A sheet of GaSe was studied in r²SCAN, where its VBM depth below vacuum equals 6.07 eV.

ordered NiGe$_{0.5}$Si$_{0.5}$ (Pmc2$_{1}$, #26) (biaxially strained by +3% in the (001) plane) was studied in WC, where its volume per atom equals 13.0 A^3/atom.

Within MACE-MPA-0 (machine-learned potential), PdNi$_{3}$ intermetallic (R$\bar{3}$m, #166) is found to have a G$_{Hill}$ of 86.30 GPa, a Young's modulus (Voigt–Reuss–Hill average) of 226.5 GPa, an elastic tensor component C$_{11}$ of 335.0 GPa, an elastic tensor component C$_{12}$ of 148.7 GPa, an elastic tensor component C$_{13}$ of 121.9 GPa and an elastic tensor component C$_{33}$ of 352.2 GPa.

Al$_{3}$B$_{3}$N$_{4}$P$_{2}$ (P3m1, #156) was studied in optB88-vdW, where its electronic DOS in a window of about ±0.4 eV centered on the Fermi energy equals 0.144 states/eV per atom.

Within PBE, HfZr2CN2 (C2/c) is found to have an enthalpy of formation of -1.54 eV atom⁻¹.

the zirconium molybdenum nitride Zr$_{2}$MoN$_{3}$ (P$\bar{3}$m1, #164) (biaxially strained by +2% in the (0001) plane) was studied in PBEsol, where its volume per atom equals 11.3 A^3/atom.

Within PET-OMat-S (machine-learned potential), the scandium gallium aluminum carbide Sc$_{6}$GaAlC$_{2}$ (P4/mmm, #123) is found to have an enthalpy of formation of -0.65 eV atom⁻¹.

rhenium ditelluride (P6$_{3}$/mmc, #194) was studied in LDA (remark: doubtful: it includes the strain energy of another functional's geometry), where its enthalpy of formation equals 0.20 eV atom⁻¹.

Within r2SCAN+rVV10, PdPb$_{2}$ intermetallic (I4/mcm, #140) is found to have a volume per atom of 23.1 A^3/atom. Measurements on it find a volume of 22.95 Å³/atom (diffraction).

Fe$_{3}$GeS$_{4}$O (P$\bar{6}$m2, #187) (biaxially strained by +1.2% in the (0001) plane) was studied in PBE, where its ε$_{zz}$ (z normal to the (0001) plane) equals -0.415 %.

ordered InTe$_{0.5}$S$_{0.5}$ (R$\bar{3}$m, #166) (1 GPa) was studied in revTPSS, where its electronic DOS in a window of about ±0.2 eV centered on the Fermi energy equals 0.462 states/eV per atom and its average electron speed at the Fermi level equals 7.501 10⁵ m/s.

the ruthenium tungsten carbide RuWC$_{2}$ (P3m1, #156) was studied in PBE, where its volume per atom equals 12.4 A^3/atom.

the niobium tungsten sulfide NbWS$_{4}$ (P$\bar{3}$m1, #164) (biaxially strained by -2.25% in the (0001) plane) was studied in LDA, where its electronic DOS in a window of about ±0.4 eV centered on the Fermi energy equals 0.350 states/eV per atom.

Within PBE+D3(BJ), CuScPCl (R3m) is found to have a total magnetic moment per atom of 0.11 μB/atom.

the cesium copper bismuth chloride Cs$_{2}$CuBiCl$_{6}$ (P4/mmm, #123) was studied in MACE-MPA-0 (machine-learned potential), where its bulk modulus equals 19 GPa.

Within r2SCAN+D4, AgGaO2 (P4/mmm) (remark: doubtful) is found to have an electronic DOS in a window of about ±0.2 eV centered on the Fermi energy of 0.148 states/eV per atom.